PBEsol run on AlB2-type titanium diboride, ε_[1-100] = -2.4%, uniaxial finished: average transverse strain = 0.361 %
WC+SOC run on NaCl-type calcium selenide finished: electron effective mass = 0.37 m_e
HSE06@PBE run on antifluorite sodium sulfide, (001)-plane biaxial strain: +1% finished: calculated minimum vertical band gap = 3.425 eV
HSE06@PBE run on antifluorite lithium selenide finished: calculated minimum vertical band gap = 4.403 eV
PBEsol run on rock-salt PbSe (space group Fm-3m), -1.6% biaxial strain in the (001) plane finished: wavenumber of the lowest-lying optical phonon at the Brillouin zone centre (negative if imaginary) = 49.20 cm⁻¹
r2SCAN run on AuGa2 intermetallic (space group Fm-3m, No. 225) finished: mean atomic volume = 18.9 Å^3/atom [measured: volume 18.57 Å³/atom (diffraction)]
LDA run on lanthanum copper silicide (LaCuSi) (space group P63/mmc, No. 194) (remark: doubtful) finished: electronic DOS in a window of about ±0.2 eV centered on the Fermi energy = 0.469 states/eV per atom
LDA run on yttrium aluminum nitride (YAlN2) (space group P3m1, No. 156) finished: hole eff. mass (directional harmonic avg.) = 1.901 m_e
PBEsol run on potassium tantalate (space group Pm-3m, No. 221) finished: ΘD (elastic) = 606.5 K [measured: Debye temperature 311 K (single crystal)]
r2SCAN run on Sn2CuIn (space group P-6m2) finished: electronic DOS in a window of about ±0.2 eV centered on the Fermi energy = 0.394 states/eV per atom, isotropically averaged Drude plasma energy = 7.864 eV, bare in-plane plasma frequency ωp,ab = 8.199 eV, ħω_p,c = 7.148 eV, bulk resistivity × MFP, directional mean = 9.735 10⁻¹⁶ Ω m², basal-plane resistivity scaling figure of merit (ρ0λ) = 9.285 10⁻¹⁶ Ω m²
HSE06@PBE run on wurtzite GaN (space group P63mc), -1% biaxial strain in the (0001) plane finished: calculated minimum vertical band gap = 3.261 eV [measured: unstrained GaN (P63mc): band gap 3.34 eV]
PBEsol run on ScInAlN3 (space group P3m1) finished: ΘD (elastic) = 699.5 K
revPBE run on LaIn3 intermetallic (space group Pm-3m, No. 221), uniaxial [110] strain of +4.5%, laterally clamped finished: electronic DOS in a window of about ±0.2 eV centered on the Fermi energy = 0.526 states/eV per atom, ⟨vF⟩ = 5.710 10⁵ m/s
PBEsol run on zinc-blende InP (space group F-43m), -1.5% uniaxial strain along [001] finished: electron effective mass = 0.05 m_e [measured: unstrained InP (zincblende, F-43m): electron mass 0.08 m_e (298 K)]
SevenNet-0 (machine-learned potential) run on RbO3I (space group R3m) finished: formation energy from the elements = -1.04 eV atom⁻¹
PET-OMAD-S (machine-learned potential) run on TiAgIrAl intermetallic (space group F-43m, No. 216) finished: mean atomic volume = 14.9 Å^3/atom
r2SCAN run on D022 niobium trialuminide (space group I4/mmm, No. 139) (remark: doubtful) finished: phonon resistivity ρph perpendicular to c at T = 300 K = 22.46 μΩ·cm, 300 K lattice-scattering resistivity along c = 20.52 μΩ·cm, total EPC strength λ = 0.067, electronic MFP λe (T = 300 K) = 49.41 nm
RPBE run on AuAg2In intermetallic (space group P3m1, No. 156) finished: electronic DOS in a window of about ±0.2 eV centered on the Fermi energy = 0.268 states/eV per atom, ⟨vF⟩ = 10.55 10⁵ m/s
GLLB-SC run on rock-salt strontium selenide (space group Fm-3m, No. 225), pressurized to 8 GPa finished: calculated minimum vertical band gap = 4.182 eV [measured: SrSe (NaCl structure, Fm-3m) at ambient pressure: smallest direct gap 4.47 eV (2 K, at X)]
r2SCAN+SOC run on lanthanum gold germanide (LaAuGe) (space group P63mc, No. 186), (0001)-plane biaxial strain: -1.5% finished: strain energy per atom = 5.166 meV atom⁻¹, mean biaxial stress (tension positive) = -2.485 GPa
PBE run on layered lithium cobalt oxide, pressurized to 10 GPa (remark: doubtful) finished: hole eff. mass (directional harmonic avg.) = 3.293 m_e
PET-OMAD-S (machine-learned potential) run on cubic barium fluoride, uniaxial [110] strain of +3%, laterally clamped finished: strain energy per atom = 4.552 meV atom⁻¹, tension-positive uniaxial stress = 2.384 GPa
revPBE run on silicon carbide (space group P63/mmc, No. 194) finished: electronic DOS in a window of about ±0.2 eV centered on the Fermi energy = 0.102 states/eV per atom
PBE+SOC run on lutetium gold germanide (LuAuGe) (space group P63mc, No. 186), pressurized to 12 GPa finished: electronic DOS in a window of about ±0.2 eV centered on the Fermi energy = 0.147 states/eV per atom